K2CdF2Cl2 in P4/mmm
functional: HSE06@PBE
calculated band gap: 4.85 eV

Ti in Fm-3m
functional: rev-vdW-DF2
calculated band gap: 0.00 eV
observed: Ti (P63/mmc): band gap 0 eV (a metal, no gap)

Ga3AlP3As in Cm, +2% biaxial strain in the (001) plane
functional: HSE06@PBE
calculated band gap: 1.84 eV

SrSc2HfO6 in P4/mmm
functional: HSEsol
calculated band gap: 2.76 eV

In2Si3O9 in P63/mcm
functional: LDA
calculated band gap: 2.35 eV

A15 Cr3Ge, -3% [110] uniaxial strain
functional: PBE
calculated band gap: 0.00 eV
observed: unstrained Cr3Ge (A15, Pm-3n): band gap 0 eV (a metal, no gap)

layered LiMoO2 in R-3m
functional: LAK
calculated band gap: 0.00 eV

Zr4GeAlC2 in P-6m2
functional: PBEsol
calculated band gap: 0.00 eV

tetragonal perovskite PbTiO3
functional: GW (G0W0@PBE)
calculated band gap: 3.23 eV

HfSSe in P2/m, (100) in-plane biaxial strain of -3%
functional: PBE+D3(BJ)
calculated band gap: 0.00 eV

Sc2GaN3 (scandium gallium nitride) in P-3m1
functional: PBE0
calculated band gap: 2.57 eV

InBAs2 in P3m1
functional: PBEsol
calculated band gap: 0.00 eV